{"compound": "MgPb5Se6", "space_group": "R32", "method": "DFT (r2SCAN)", "V/N [Å^3/atom]": 34.1}
{"compound": "Sc4SiGeO10", "space_group": "I-4m2", "method": "hybrid DFT (HSE06)", "V/N [Å^3/atom]": 12.8}
{"compound": "NbAlF3", "space_group": "Pm-3m", "system": "with the lattice vectors of NbGaF3", "method": "hybrid DFT (HSE06)", "computed electronic band gap [eV]": 0.00}
{"compound": "UCoP2", "space_group": "P4/nmm", "system": "uniaxially strained by +3% along [001], zero transverse strain", "method": "DFT (LDA)", "density of states within about 0.2 eV of the Fermi energy [states/eV per atom]": 1.775, "spin polarization near EF [%]": 43.77, "highest spin magnetic moment among all atomic sites [μB]": 1.030}
{"compound": "CdSnGe2P3As", "space_group": "P1", "method": "MS-B86bl", "power reflection coefficient at 589 nm [%]": 42.30, "n(589 nm)": 4.002, "optical extinction coefficient at a wavelength of 589 nm": 1.650, "n(193 nm)": 1.178, "optical extinction coefficient at a wavelength of 193 nm": 2.472}
{"compound": "ZrS3", "space_group": "P21/m", "system": "+2.25% shear strain between [001] and [010]", "method": "SCAN+rVV10", "hole effective mass (harmonic mean over directions) [m_e]": 0.709, "E_strain [meV atom⁻¹]": 0.515, "σ_shear [GPa]": 0.377, "experimental value": "unstrained ZrS3 (P21/m): hole mass 0.49 m_e (along a, nano-ARPES)"}
{"compound": "C2H3N", "space_group": "P21/c", "system": "6 GPa", "method": "r²SCAN+D3(BJ)-ATM", "hole effective mass (harmonic mean over directions) [m_e]": 2.493}
{"compound": "C6H4N2Se", "space_group": "P21/c", "method": "r²SCAN+D3(BJ)", "minimum optical phonon frequency ω_min at the Γ point (imaginary modes negative) [1/cm]": 31.58}
{"compound": "MoW2Se3Te3", "space_group": "P3m1", "method": "DFT (r2SCAN)", "remark": "doubtful: it includes the strain energy of another functional's geometry", "formation energy [eV/atom]": -0.18}
{"compound": "LiZrPdIn", "space_group": "P4/nmm", "method": "DFT (r2SCAN)", "density of states within about 0.2 eV of the Fermi energy [states/eV per atom]": 0.309}
{"compound": "MoCo2NiSi5", "space_group": "Cm", "method": "OFR2", "remark": "doubtful: it includes the strain energy of another functional's geometry", "formation energy [eV/atom]": -0.40}
{"compound": "HfPt2SSe5", "space_group": "Cm", "method": "HSE06+D3", "computed electronic band gap [eV]": 1.17}
{"compound": "BaCdPCl", "space_group": "R3m", "method": "DFT (r2SCAN)", "hole effective mass (harmonic mean over directions) [m_e]": 0.369, "isotropic shear modulus μ (Hill approximation) [GPa]": 7.48, "polycrystalline Young's modulus (Hill) [GPa]": 20.12, "elastic tensor component C11 [GPa]": 71.10, "elastic tensor component C12 [GPa]": 21.06}
{"compound": "Pt3Se4Te2", "space_group": "Cm", "system": "at 4.5 GPa", "method": "r²SCAN+D3(BJ)", "V/N [Å^3/atom]": 20.4}
{"compound": "Mo4IrRhNi2", "space_group": "P4/mmm", "method": "hybrid DFT (HSE06)", "elastic tensor component C33 [GPa]": 447.3, "elastic tensor component C44 [GPa]": 159.7, "Poisson's ratio νH in the Hill approximation": 0.308, "vL (polycrystal) [km/s]": 6.206, "shear sound speed (polycrystalline) [km/s]": 3.270, "θD from the mean sound velocity [K]": 456.0}
{"compound": "TiOsFeAl", "space_group": "F-43m", "system": "biaxially strained by +1.2% in the (001) plane", "method": "PBEsol+SOC", "density of states within about 0.2 eV of the Fermi energy [states/eV per atom]": 0.841, "highest spin magnetic moment among all atomic sites [μB]": 0.836, "largest magnitude of the atomic orbital moment μL [μB]": 0.075}
{"compound": "SnO2", "space_group": "P63/mmc", "method": "HSE06@PBE", "computed minimum vertical band gap [eV]": 3.519, "experimental value": "SnO2 (P42/mnm): band gap 3.3 eV (powder, diffuse-reflectance absorption edge)"}
{"compound": "Tl2O", "space_group": "R-3m", "system": "+0.75% uniaxial strain parallel to [11-20]", "method": "PET-MAD-S 1.6+D3(BJ) (machine-learned potential)", "E_strain [meV atom⁻¹]": 0.206, "uniaxial stress (tension positive) [GPa]": 0.356}
{"compound": "BaMgAu2Zn", "space_group": "F222", "system": "atomic ordering with F222 symmetry", "method": "DFT (PBEsol)", "density of states within about 0.4 eV of the Fermi energy [states/eV per atom]": 0.471, "energy relative to the I-4m2 ordering [meV atom⁻¹]": 3.380}
{"compound": "SnGeO3", "space_group": "R-3", "method": "hybrid DFT (HSE06)", "computed minimum vertical band gap [eV]": 3.925}
{"compound": "Ag5Se2Cl", "space_group": "C2/m", "method": "r²SCAN0", "computed electronic band gap [eV]": 2.69}
{"compound": "Cu2NiSn", "space_group": "R3m", "method": "MS1", "computed electronic band gap [eV]": 0.00}
{"compound": "ZrSi5CGe5", "space_group": "P3m1", "method": "vdW-DF3-opt1", "computed electronic band gap [eV]": 0.00}
{"compound": "Ca2OsBiO6", "space_group": "R-3", "method": "DFT (LDA)", "net magnetic moment μ [μ_B/atom]": 0.26}
{"compound": "MnAu2Sn", "space_group": "Fm-3m", "method": "DFT (LDA)", "V/N [Å^3/atom]": 17.4}
{"compound": "Rb2PbSe2", "space_group": "Ibam", "system": "with the lattice vectors of Rb2PbTe2", "method": "AK13", "remark": "doubtful", "conduction-band effective mass [m_e]": 3.12}
{"compound": "Y6As5S", "space_group": "C2/m", "system": "+3% biaxial strain in the (001) plane, other dimensions held", "method": "DFT (r2SCAN)", "mean NN distance [Å]": 2.938, "shortest Y–neighbor distance in the first coordination shell [Å]": 2.927, "longest Y–neighbour distance in the first coordination sphere [Å]": 2.967}
{"compound": "C16H10O4S10", "space_group": "P-1", "system": "2 GPa", "method": "PET-MAD-S 1.6+D3(BJ) (machine-learned potential)", "V/N [Å^3/atom]": 11.7, "experimental value": "C16H10O4S10 (P-1) at ambient pressure: volume 13.41 Å³/atom (110 K, diffraction)"}
{"compound": "PtS2", "space_group": "P21/c", "method": "r²SCAN+rVV10", "unit-cell parameter a [Å]": 4.003, "unit-cell parameter b [Å]": 5.418, "lattice parameter c [Å]": 5.528, "density ρ [g/cc]": 7.356, "mean NN distance [Å]": 2.184, "β (conventional cell) [deg]": 102.6, "experimental value": "PtS2 (P-3m1): density 7.66 g/cm³ (298 K)"}
{"compound": "PdAgBr6", "space_group": "C2/m", "method": "r²SCAN+rVV10", "remark": "doubtful: it includes the strain energy of another functional's geometry", "formation energy [eV/atom]": -0.48}
{"compound": "NaP3O8", "space_group": "C2/m", "system": "-3% uniaxial strain along [001]", "method": "DSH", "computed minimum vertical band gap [eV]": 9.550}
{"compound": "FeTi2Si2", "space_group": "P4/mbm", "system": "+1.5% biaxial strain in the (100) plane", "method": "DFT (LDA)", "net magnetic moment μ [μ_B/atom]": 0.01}